Computed values

According to r²SCAN+rVV10, Ti2PdRhZn2In2 in P-4m2 has a mean atomic volume of 15.9 A^3/atom.

At the GGA-PBEsol level, HfCuAl$_{5}$ in P4/mmm, no. 123 shows a mean atomic volume of 16.3 A^3/atom.

At the DFT-LDA level, Cu$_{2}$Al$_{2}$SeS$_{3}$ in C2, no. 5 (uniaxial [010] strain of +1%) shows a mean atomic volume of 18.4 A^3/atom.

According to HSE03, K$_{3}$ZnF$_{6}$ in P$\bar{1}$, no. 2 ((001) in-plane biaxial strain of +1.5%) has a mean atomic volume of 17.0 A^3/atom.

At the HSE level, FeSi-type PtAl shows a mean atomic volume of 14.5 A^3/atom.

According to DFT-LDA, Cu$_{3}$Sn in P6$_{3}$/mmc, no. 194 ((0001) in-plane biaxial strain of +2%) has a mean atomic volume of 13.8 A^3/atom. Experimentally, unstrained Cu3Sn (Cmcm) has a volume of 14.28 Å³/atom (293 K, diffraction).

At the GGA-PBEsol level, YNi$_{2}$Si$_{2}$ in I4/mmm, no. 139 ((110) in-plane biaxial strain of +2%) shows a mean atomic volume of 14.9 A^3/atom. As measured, unstrained YNi2Si2 (I4/mmm) has a volume of 14.97 Å³/atom (diffraction).

At the GGA-PBEsol level, Ca$_{4}$ZnIn in P4/mmm, no. 123 shows a mean atomic volume of 30.4 A^3/atom.